Benchmark for HfGa2 (I41/amd)

Volume: calculated: PET-OMAD-S (machine-learned potential) 16.95 Å³/atom; PBEsol 16.86 Å³/atom; PBE 17.65 Å³/atom; r2SCAN 17.18 Å³/atom | measured: 17.36 Å³/atom (diffraction)
Lattice constant a: calculated: PBEsol 4.006 Å | measured: 4.046 Å (HfGa2 type); 4.041 Å (polycrystal, X-ray powder diffraction)
Lattice constant c: calculated: PBEsol 25.21 Å | measured: 25.438 Å (polycrystal, X-ray powder diffraction)